Computed values

HSE06 hybrid DFT run on InBr(010) (Cmcm), t_film = 18.1 Å finished: calculated lowest direct band-gap energy E_dir = 1.885 eV [measured: bulk InBr (Cmcm): smallest direct gap = 2.33 eV (2 K, polarised reflection)]
DFT (PBE) run on Fe3CoPdNi(010) (Amm2), t_film = 7.4 Å finished: mean nearest-neighbour distance = 2.482 angstrom, slab thickness d between the centres of the outermost atoms = 5.818 angstrom, smallest interatomic separation = 2.418 angstrom
PBE+D3(BJ) run on 1T-TiSe2 (P-3m1), neutral Cu interstitial, under -3.6% of biaxial strain in the (0001) plane, 27-atom cell finished: max. displacement of host atoms = 0.091 angstrom
DFT (PBEsol) run on 6R-CaSi2(11-20) (R-3m), t_film = 5.8 Å finished: γ_surf = 0.90 J/m²
PET-OMat-S (machine-learned potential) run on Ge2Si (Pmn21), Sn incorporated on the Ge sublattice (Sn_Ge) (next to 3 Ge and 1 Si), 1 in every 16 substituted finished: ΔE_sub = 0.37 eV
DFT (PBEsol) run on ordered Ge0.75Si0.25 (P3m1) finished: length of lattice vector a = 3.965 angstrom, unit cell dimension c = 13.01 angstrom
DFT (PBE) run on Sn (Fm-3m), (111) surface, 13.7 Å film finished: γ_surf = 0.28 J/m² [measured: Sn (I41/amd): mean surface energy = 0.68 J/m² (solid at melting point)]
r2SCAN meta-GGA run on ordered Sn0.5Si0.5O2 (Cmmm), neutral O interstitial (O_i), 24-atom simulation cell, with respect to the elemental phases finished: E_form = 1.99 eV
LAK run on Sb2SeSTe (P2/m), Hg substituting for Sb (next to 2 S, 1 Se and 3 Te), 25% Hg finished: calculated widest DOS gap near the Fermi level E_F = 0.642 eV, calculated HOMO-LUMO gap = 0.000 eV
CHGNet 0.3.0 (machine-learned potential) run on HfSTe, atomically thin sheet finished: average in-plane Young's modulus of the sheet = 27.63 N/m
DFT (PBE) run on YScInN3 (Imm2), (010) surface, 7.1 Å film finished: γ_surf = 0.90 J/m²
DFT-LDA run on AgGaSeTe (P3m1) finished: DOS near E_F (about ±0.2 eV) = 0.373 states/eV per atom, average Fermi velocity = 6.508 10⁵ m/s
DFT (PBEsol) run on Ga2AlP2As(010) (Cm), t_film = 5.9 Å finished: mean nearest-neighbour distance = 2.356 angstrom, slab thickness d between the centres of the outermost atoms = 4.473 angstrom, smallest interatomic separation = 2.320 angstrom
PBE+D3(BJ) run on NbSe2 (P63/mmc) finished: atomic volume = 21.3 Å^3/atom [measured: volume = 21.44 Å³/atom (diffraction)]
DFT (PBEsol) run on SnGeSiN4 (Pm), C incorporated on the N sublattice (C_N) (site 8 of 8), 6.25% C substitution finished: length of lattice vector a = 8.040 angstrom, cell parameter along the b axis = 3.146 angstrom, unit cell dimension c = 8.120 angstrom, mean dopant-site bond length (CN = 3) = 1.913 angstrom, relative change in volume per atom = 1.381 %
PBE+D3(BJ) run on V2CO2 (I-4m2), atomically thin sheet, thickness of 2 layers finished: mean nearest-neighbour distance = 1.818 angstrom, thickness d from the bottommost to the topmost atom = 10.52 angstrom, avg. interlayer spacing = 6.318 angstrom